First-principles data

When full-Heusler TiRu2Al is calculated with r²SCAN, the formation energy is -0.84 eV/atom. When tetragonal ordered InP0.75Sb0.25 in No. 121 is calculated with LDA, the bulk modulus is 64 GPa. Experiment gives In0.5Al0.5P (alloy, F-43m) a smallest direct gap of 2.61 eV (film, 6e+17 carriers per cm³, p-type cladding layer in laser structure, photoreflectance). When trigonal ordered In0.5Al0.5P in No. 156 is calculated with HSE06@PBE, the calculated band gap is 2.17 eV. When alpha-LiAlO2 in R-3m (at 3 GPa) is calculated with HSE06@PBE, the calculated smallest direct gap is 8.613 eV. We ran PBEsol on aluminum arsenide (-2.4% biaxial strain in the (110) plane, other dimensions held) and found that its hole mass (harmonic mean over directions) is 0.249 m_e, its energy relative to the unstrained cell is 15.11 meV/atom and its mean in-plane stress, positive in tension is -4.599 GPa. When cubic Li4H3Cl in No. 221 is calculated with PET-OMAD-S (machine-learned potential) (remark: doubtful: the cell and its end members may not have kept one structure), the energy of mixing from LiCl and LiH in the Fm-3m structure is 132.8 meV/atom. We ran PBEsol on tetragonal Ti3CN2 in No. 139 and found that its resistivity times mean free path, ρλ (along c) is 11.46 10⁻¹⁶ Ω m². When trigonal ordered ZnS0.5Se0.5 in No. 156 (-0.8% biaxial strain in the (0001) plane) is calculated with SevenNet-0 (machine-learned potential) (remark: without LO-TO splitting), the highest zone-center phonon frequency is 263 cm-1. Measurements on HgSe (F-43m) find a shear modulus of 14.8 GPa (isotropic average of measured elastic constants), a C11 of 59.5 GPa (single crystal, 298 K), a C12 of 51.9 GPa, a C44 of 22.7 GPa (zinc blende, 292 K, ultrasound) and a Poisson's ratio of 0.361 (isotropic average of measured elastic constants). We ran PBEsol on tiemannite (mercury selenide) and found that its shear modulus (Hill average) is 14.46 GPa, its Young's modulus (Hill average) is 39.67 GPa, its elastic constant C11 is 61.53 GPa, its elastic constant C12 is 46.45 GPa, its elastic constant C44 is 22.33 GPa and its Poisson's ratio (Hill average) is 0.372. We ran PET-OMAD-S (machine-learned potential) on PbFCl-type BaFI (remark: without LO-TO splitting) and found that its highest zone-center phonon frequency is 234 cm-1. We ran PBEsol on SrPb3Se4 in Pm-3m and found that its formation energy is -0.92 eV/atom. We ran LDA on cubic ordered Sn0.5Ge0.5 in No. 216 (+3% biaxial strain in the (001) plane) and found that its density of states within about 0.2 eV of the Fermi level is 0.087 states/eV per atom.